Task: estimate the rev-vdW-DF2 result for CF₄ phase II (pressurized to 1 GPa).
Answer: volume 12 Å³/atom
Experiment gives CF4 (C2/c) at ambient pressure a volume of 13.32 Å³/atom (diffraction).

Q: What does GGA-PBEsol give for In₂HgTe₂ in P2₁/m, no. 11?
A: The density of states within about 0.2 eV of the Fermi level is 0.379 states/eV per atom.

Q: What does CHGNet 0.3.0 (machine-learned potential) give for Ba₃ScCo₂O₉ in P3̄m1, no. 164 (remark: without LO-TO splitting)?
A: The highest zone-center phonon frequency is 537 cm-1.

Task: estimate the GW (G0W0@r2SCAN) result for ordered Ga₀.₂₅Al₀.₇₅P in Pmm2, no. 25 (biaxial ε_∥ = +0.75%, (100) plane).
Answer: calculated smallest direct gap 2.447 eV

Q: What does r²SCAN give for Fe₉Al₂Si in P3̄m1, no. 164?
A: The net magnetic moment is 1.8 μB/atom.

Task: estimate the HSE03 result for MnNi₄Au in P1̄, no. 2 (remark: not the ground state).
Answer: calculated band gap 0.0 eV

Q: What does r²SCAN give for MoRu₃Ni₂ in Amm2, no. 38 (uniaxial strain ε = +2% along [100])?
A: The volume is 13 Å³/atom.

Task: estimate the GGA-PBEsol result for Cd₃BeS₂Te₂ in Pm, no. 6 (biaxially strained by +1.5% in the (001) plane, cell otherwise fixed).
Answer: hole mass (harmonic mean over directions) 0.215 m_e, energy relative to the unstrained cell 3.794 meV/atom and mean in-plane stress, positive in tension 1.708 GPa

Q: What does HSE give for MgIn₂HfO₆ in R3̄, no. 148?
A: The mean electron effective mass is 0.35 m_e.

Q: What does GGA-PBEsol give for In₃Ga₂AlP₆ in Pm, no. 6 (remark: doubtful)?
A: The mean electronic relative permittivity is 10.62 and the long-wavelength refractive index (mean over directions) is 3.259.

Task: estimate the PET-OMAD-S (machine-learned potential) result for SrAgGe₃ in I4mm, no. 107.
Answer: bulk modulus 63 GPa

Q: What does TASK give for Mg₃Nb₂O₈ in C2/m, no. 12 (uniaxial strain ε = -3% along [100])?
A: The median energy of the optical transitions is 9.632 eV.

Q: What does r2SCAN+D3(BJ) give for PtSeS in Pm, no. 6 (Pm-type order, 50% pairs of dissimilar atoms)?
A: The volume is 20 Å³/atom.

Q: What does PET-OMAD-S (machine-learned potential) give for Cd₃Zn₅Se₄Te₄ in R3m, no. 160 (uniaxial strain ε = -2.25% along [0001])?
A: The volume is 27 Å³/atom.

Q: What does TM give for CuAuInSn₂ in P3m1, no. 156?
A: The formation energy is 0.0 eV/atom.

Task: estimate the r²SCAN result for HfPd₆Al in Cmmm, no. 65 (P4/mmm ordering).
Answer: lattice constant a 5.583 Å, lattice constant b 5.585 Å, lattice constant c 7.776 Å, density 11.56 g/cm³ and mean distance to the nearest neighbour 2.750 Å